First-principles data

Task: estimate the HSE06 defect energies in mass action result for Nb-doped (10^20.26 cm⁻³) MoS2 alloyed with 20% WS2 and grown at 1100 °C with an anion share of 0.9 (remark: an upper limit).
Answer: log10 of the compensating charge concentration in cm⁻³ 12

Task: estimate the r²SCAN result for UAsSe (P4/nmm) (remark: the magnetic order is undecided).
Answer: maximum magnetic moment on an individual atom 2.42 μB, saturation magnetisation μ_0M_s 0.45 T, magnitude of the spin polarisation P at the Fermi energy 77 % and magnetic energy difference ΔE = E_other − EFM (lowest-energy other order) 1 meV per magnetic atom
Experimentally, UAsSe (P4/nmm) has an ordered moment of 1.5 μB (ZrSiS type, for U) and a saturation moment per atom of 0.43 μB (4.2 K, spontaneous moment from easy-axis magnetisation).